Simulation summary

compound; symmetry; case; method; remark; result; measured
ScAlGe; P4/nmm; Hf_Sc defect, site fraction 1/8; DFT (LDA); doubtful: it includes the strain energy of another functional's geometry; substitution energy 0.32 eV; -
ScPt₂In; P4/mmm; (110) face, 7.3 Å slab; DFT (r2SCAN); -; WF 4.30 eV; -
Cu₃AgGa₂Al₂Te₈; C2; -; GAM; -; computed band gap 0.32 eV; -
Fe₃Co₄Ge₂; P3̄m1; Ga_Ge defect, site fraction 1/8; DFT (r2SCAN); -; "density of electronic states g(E) within roughly 0.4 eV on either side of the Fermi level 0.380 states/eV per atom; spin polarization around the Fermi energy -19.19 %; net spin magnetization integrated over the cell 58.64 μ_B; largest atomic spin magnetic moment 3.087 μ_B"; -
Pb2CdSe3; Immm; -; WC; doubtful: the gap is so narrow that the bands may be crossed or inverted; computed band gap 0.13 eV; -
Hf₂ZrNbN₃; R3m; (112̄0) face, 7.9 Å slab; BEEF-vdW; doubtful: it includes the strain energy of another functional's geometry; surface energy 2.24 J m-2; -
NpH₂; Fm3̄m; -; DFT (r2SCAN); not the ground state; "density of electronic states g(E) within roughly 0.4 eV on either side of the Fermi level 0.926 states/eV per atom; spin polarization around the Fermi energy 65.74 %; largest atomic spin magnetic moment 3.014 μ_B"; -
TiMo₇; P4/mmm; neutral Ti_Mo defect (site 4 of 4), Mo-rich case, periodic cell with 32 atoms; hybrid DFT (HSE06); doubtful: it includes the strain energy of another functional's geometry; energy of formation 0.42 eV; -
Th₇Te₁₂; P6̄; neutral Cᵢ defect, 38-atom simulation cell; hybrid DFT (HSE06); -; density of electronic states g(E) within roughly 0.4 eV on either side of the Fermi level 0.173 states/eV per atom; -
Mg₂MnCl₆; C2/m; 2D sheet, layer number N = 1; hybrid DFT (HSE06); doubtful: it includes the strain energy of another functional's geometry; formation energy -1.88 eV atom⁻¹; -
Nb2FePd; P4/mmm; -; MACE-MPA-0 (machine-learned potential); -; formation energy -0.16 eV atom⁻¹; -
tetragonal SrTiO₃; -; -; evGW0@r2SCAN; -; computed band gap 3.82 eV; band gap = 3.26 eV (perovskite, single crystal, 3 K, optical absorption)
Y₃CuO; Cmcm; -; DFT-PBEsol; -; volume 19.6 Å3/atom; -
K4CdBi2; R-3m; (11-20) surface, 12.2 Å film; hybrid DFT (HSE06); -; E_vac − E_CBM 2.52 eV; -
ringwoodite (Mg₂SiO₄); -; Mn_Mg defect, site fraction 1/16; hybrid DFT (HSE06); -; substitution energy 2.13 eV; -
Pt₄Au₅; I4/mmm; -; SevenNet-l3i5 (machine-learned potential); -; formation energy 0.10 eV atom⁻¹; -
Pb₃Sn₃SSe₅; P3m1; neutral Sn_Se defect (site 2 of 5), vs. pure elements, 36 atoms/cell; DFT-PBEsol; -; energy of formation 2.15 eV; -
Zr₂NbIn; P4/mmm; (110) face, 5.0 Å slab; hybrid DFT (HSE06); -; computed band gap 0.00 eV; -
Co2Pd3Ni4; C2/m; -; DFT-PBEsol; -; "isotropic aggregate V_P 5.681 km s⁻¹; polycrystalline shear wave velocity 2.930 km s⁻¹; Debye temperature from elastic wave velocities 427.4 K"; -
delafossite CuGaO₂; -; Mo_Cu defect, 25% Mo-doped; DFT (r2SCAN); -; net spin magnetization integrated over the cell 4.984 μ_B; -
Zn₂OS; I4̄2d; (110) face, 8.7 Å slab; hybrid DFT (HSE06); -; surface energy 0.61 J m-2; -
SrCo2Zn3; P6/mmm; -; vdW-DF2; -; largest atomic spin magnetic moment 0.592 μ_B; -
TaRu3; P63/mmc; (0001) surface, 8.7 Å film; hybrid DFT (HSE06); doubtful: it includes the strain energy of another functional's geometry; surface energy 2.41 J m-2; -
AgZn₄; C2/m; (001) face, 11.6 Å slab; hybrid DFT (HSE06); -; WF 4.06 eV; -
Lu5Ir2; C2/c; (001) surface, 7.0 Å film; HISS; doubtful: it includes the strain energy of another functional's geometry; surface energy 1.33 J m-2; -
LaYCoIn; Cmc2₁; -; PET-OMat-S (machine-learned potential); -; "polycrystalline shear wave velocity 1.873 km s⁻¹; Debye temperature from elastic wave velocities 211.3 K"; -
LiH₂N; -; Ni_Li defect in a sheet, 25% Ni-doped; MS2; doubtful; computed largest gap near E_F 1.307 eV; -
Sr₂ZnPBi; P2₁/m; -; HISS+SOC; -; computed band gap 0.88 eV; -
Mo3Ir; Pm-3n; Pt substituting for Ir, 1 in 8; optB88-vdW; doubtful: it includes the strain energy of another functional's geometry; substitution energy -0.10 eV; -
CaYAuAg; F4̄3m; (110) face, 10.1 Å slab; vdW-DF-C09; -; density of electronic states g(E) within roughly 0.2 eV on either side of the Fermi level 0.717 states/eV per atom; -
Sr₂PdZnAl₆; R3̄; In_Al defect, site fraction 1/24; hybrid DFT (HSE06); -; density of electronic states g(E) within roughly 0.4 eV on either side of the Fermi level 0.233 states/eV per atom; -
chalcopyrite AgAlSe₂; -; Bi_Ag defect, site fraction 1/8; hybrid DFT (HSE06); doubtful; computed largest gap near E_F 0.933 eV; undoped AgAlSe2 (I-42d): band gap = 2.5 eV